Computed values

Crystal	Symmetry	System	Method	Remark	Result	measured
2-MnP$_4$	-	(010) face, 5.4-Å-thick slab	DFT-PBE	doubtful	work function 5.35 eV	-
skutterudite CoP$_3$	-	$\mathrm{Ir_{Co}}$, 1 in every 8 substituted	rSCAN	doubtful	electronic DOS in a window of about ±0.4 eV centered on the Fermi energy 0.036 states/eV per atom	-
ordered Ge$_{0.1}$Si$_{0.9}$	No. 160	$\mathrm{V_{Si}}^{×}$ (site 8 of 9), 40-atom supercell, Ge-rich conditions	DFT-PBEsol	doubtful	E$_f$ 3.16 eV	-
InGaS2	P-3m1	sheet, 2 layers	PBE+D3	-	valence band maximum below the vacuum level 5.89 eV	-
Cs2PtC2	P-3m1	(11-20) surface, 11.5 Å film	DFT-PBE	-	surface energy per unit area 0.23 J/m²	-
SiGe	Pm	neutral H interstitial, 32-atom cell	DFT-PBEsol	-	max. displacement of host atoms 0.521 Å	-
hexagonal CdS	-	$\mathrm{As_{S}}$, 1 in every 18 substituted	PET-OMat-S+D3(BJ) (machine-learned potential)	-	substitution energy E$_{sub}$ 2.22 eV	-
Mg2GeSiN4	P21	Ga substituting for Si, 1 in 4	DFT-PBE	-	net μ$_{spin}$ per cell 0.942 Bohr magnetons; maximum local spin moment 0.074 Bohr magnetons	-
In2AlAsSb2	Imm2	(010) surface, 6.6 Å film	DFT-r2SCAN	-	valence band maximum below the vacuum level 4.96 eV	-
CoFe	Cmmm	-	DFT-PBE	-	lattice parameter a 2.825 Å; b-axis length 4.035 Å; c-axis lattice parameter 3.997 Å; density 8.366 g cm⁻³; mean nearest-neighbour (NN) spacing 2.447 Å; shortest interatomic distance 2.447 Å	CoFe (phase not stated): density = 8.3 g/cm³ (Permendur, nominal 50% Co)
Sb2S3	R-3m	sheet, 2 layers	PBE+D3(BJ)	-	conduction band minimum below the vacuum level 5.11 eV	-
InGaPSb	R3m	-	DFT-PBEsol	-	lattice parameter a 4.213 Å; c-axis lattice parameter 21.13 Å; density 5.174 g cm⁻³; mean nearest-neighbour (NN) spacing 2.552 Å; shortest interatomic distance 2.513 Å	-
Co$_3$Fe	No. 123	$\mathrm{Ru_{Co}}$ (next to 12 Co), 1 in every 24 substituted	DFT-r2SCAN	-	electronic DOS in a window of about ±0.4 eV centered on the Fermi energy 0.726 states/eV per atom; spin polarisation in the vicinity of the Fermi level -61.22 %; net μ$_{spin}$ per cell 65.37 Bohr magnetons; maximum local spin moment 2.918 Bohr magnetons	-
NiIrGeSi	No. 26	-	DFT-PBEsol	-	electronic DOS in a window of about ±0.2 eV centered on the Fermi energy 0.319 states/eV per atom	-
EuS	No. 225	(110) face, 6.1-Å-thick slab	DFT-PBEsol	-	surface energy per unit area 1.10 J/m²	-
AlFe$_2$W	No. 225	-	vdW-DF	not the ground state	electronic DOS in a window of about ±0.2 eV centered on the Fermi energy 0.802 states/eV per atom; Fermi velocity averaged over the Fermi surface 1.823 10⁵ m/s; spin polarisation in the vicinity of the Fermi level 90.04 %; maximum local spin moment 0.511 Bohr magnetons	-
β-InSe	No. 194	-	r2SCAN+D3(BJ)	without LO-TO splitting	top zone-centre optical mode 228 cm^-1	highest zone-centre phonon = 227 cm⁻¹ (micro-Raman at room temperature)
orthorhombic FeS$_2$	-	$\mathrm{Cu_{i}}^{×}$, 24-atom supercell, Fe-rich conditions	PET-OMat-S (machine-learned potential)	-	E$_f$ 2.96 eV	-
WTaTi$_2$Si$_4$	No. 25	-	DFT (LDA)	-	theoretical VBM–CBM gap 0.00 eV	-
NbSiC$_2$	No. 186	$\mathrm{P_{C}}$ (next to 3 Nb and 1 Si), 1 in every 16 substituted	r2SCAN+D3(BJ)-ATM	-	substitution energy E$_{sub}$ 0.51 eV	-
NiCoFe$_2$	No. 63	-	EAM (force field)	doubtful: it relaxed to a cell whose proportions differ from the given one's by over 8%	K$_0$ 157 GPa	-
AlW$_2$Mo	No. 44	-	EAM (force field)	-	K$_0$ 236 GPa	-
AuLa	No. 221	(110) face, 15.8-Å-thick slab	PET-MAD-S 1.6 (machine-learned potential)	-	surface energy per unit area 0.77 J/m²	-
SrTe	-	(001) film, approximately 13 Å thick, with Ca on the outermost Sr sites	PW91	-	valence band maximum below the vacuum level 4.44 eV	-
NbHfS$_4$	No. 164	$\mathrm{V_{Hf}}^{×}$, 24-atom supercell, referenced to the pure elements	revTPSS	doubtful: it includes the strain energy of another functional's geometry	E$_f$ 8.67 eV	-
TiKRbCl$_6$	No. 216	$\mathrm{Rb_{i}}^{×}$, 36-atom simulation cell	DFT-PBEsol	-	net μ$_{spin}$ per cell 1 Bohr magnetons; maximum local spin moment 0.213 Bohr magnetons	-
LiCsS	No. 194	-	rSCAN	doubtful: it includes the strain energy of another functional's geometry	ΔE$_f$ -1.30 eV/atom	-
TiVO4	Pc	neutral O interstitial, 36-atom cell	DFT-PBE	-	max. displacement of host atoms 0.868 Å	-
AgCo	-	(11-20) film, thickness ≈ 8 Å, indexed as {110} in the underlying cubic cell, Pd substituted for the outermost Ag	DFT-PBE	-	total magnetic moment per atom 0.95 Bohr magnetons per atom	-
Fe$_2$Li$_2$CS	No. 99	$\mathrm{As_{C}}$, 1 in every 4 substituted	RPBE	doubtful	electronic DOS in a window of about ±0.4 eV centered on the Fermi energy 0.432 states/eV per atom	-
InAlN2	R-3m	(11-20) surface, 6.2 Å film	HSEsol	-	theoretical E$_g$ (direct) 0.356 eV	Al0.5In0.5N (alloy, wurtzite, P63mc): optical gap = 2.56 eV (film, sputtered on sapphire, degenerate n-type 10^20-10^21 cm-3, Burstein-Moss shifted)
GaAlPSb	Pmm2	neutral Sb-on-Ga antisite, 32-atom cell, from the pure elements	DFT-PBEsol	-	E$_f$ 1.62 eV	-